Simulation summary

orthorhombic ordered Na<sub>0.25</sub>Rb<sub>0.75</sub>H (Pmmm), under uniaxial strain of -1% in the [010] direction by DFT-PBE -> cell volume per atom 24.0 A^3/atom
cubic perovskite cesium manganese trifluoride by WC -> calculated bandgap 2.99 eV
orthorhombic Sn<sub>2</sub>N<sub>2</sub>S (Immm) by DFT-PBEsol (remark: without LO-TO splitting) -> ω<sub>max</sub>(Γ) 715 1/cm
rhombohedral Ga<sub>2</sub>O<sub>3</sub> (gallia) (R-3) by DFT-PBEsol -> crystallographic density D<sub>x</sub> 6.118 g/cm^3, avg. NN distance r<sub>NN</sub> 1.919 Å, lattice parameter a 5.035 Å, lattice parameter c 13.90 Å, ⟨d<sub>NN</sub>⟩ (Ga site, 6-fold coordination) 2.012 Å; vs experiment: Ga2O3 (α, R-3c): density = 6.46 g/cm³
orthorhombic NiCo<sub>3</sub>Si<sub>8</sub> (Pmmm), under biaxial strain of +2% in the (001) plane by DFT-PBEsol -> cell volume per atom 12.9 A^3/atom
trigonal Se (selenium) (P3<sub>1</sub>21), sheared by +3.6% between the [0001] and [11-20] axes by HSE06@PBE -> calculated minimum direct band gap 0.978 eV; vs experiment: unstrained Se (P3221): smallest direct gap = 1.95 eV (at an unstated temperature)
rhombohedral In<sub>2</sub>CO (R-3m) by DFT-PBE -> enthalpy of formation 0.14 eV/atom
tetragonal ordered MnCd<sub>0.5</sub>Zn<sub>0.5</sub>O<sub>2</sub> (P4/mmm) by DFT-PBE (remark: not the ground state) -> crystallographic density D<sub>x</sub> 6.225 g/cm^3, avg. NN distance r<sub>NN</sub> 2.270 Å, lattice parameter a 4.545 Å, lattice parameter c 4.541 Å, ⟨d<sub>NN</sub>⟩ (Mn site, 6-fold coordination) 2.272 Å
orthorhombic NiPd<sub>2</sub>Si<sub>6</sub> (Immm) by DFT-r2SCAN (remark: doubtful: it includes the strain energy of another functional's geometry) -> enthalpy of formation -0.21 eV/atom
monoclinic Cu<sub>3</sub>Au<sub>7</sub> (C2), under biaxial strain of -3% in the (100) plane by EAM (force field) -> strain energy E<sub>s</sub> 13.24 meV/atom, mean in-plane normal stress in the tension-positive convention -4.868 GPa
tetragonal ordered Sc<sub>0.25</sub>Ga<sub>0.25</sub>Al<sub>0.5</sub>N (P-42m), external pressure of 15 GPa by DFT-PBE -> calculated minimum direct band gap 3.624 eV
monoclinic ordered Hf<sub>0.25</sub>Zr<sub>0.375</sub>Ti<sub>0.375</sub>N (P2/m) by vdW-DF-cx -> density of states within about 0.4 eV of the Fermi energy 0.361 states/eV per atom
SnGe2SiO8 (Cmm2), -2% biaxial strain in the (001) plane by vdW-DF-cx -> average electron effective mass 0.23 m_e
cubic perovskite rubidium zinc fluoride, under biaxial strain of +2% in the (110) plane by DFT-PBE -> lowest zone-centre optic mode frequency (negative when imaginary) 99.02 1/cm, average ε<sub>∞</sub> 2.473, directionally averaged long-wavelength refractive index 1.573; vs experiment: unstrained RbZnF3 (Pm-3m): refractive index = 1.508 (powder, at 589 nm, grain immersion)
Ta2O5 (Pmmn), at 12 GPa by DFT-PBE (remark: doubtful) -> smallest first-neighbour distance of tantalum 1.884 Å
monoclinic InSe (C2/m) by GW (G₀W₀@PBE) -> calculated minimum direct band gap 1.502 eV; vs experiment: InSe (rhombohedral, R3m): smallest direct gap = 1.35 eV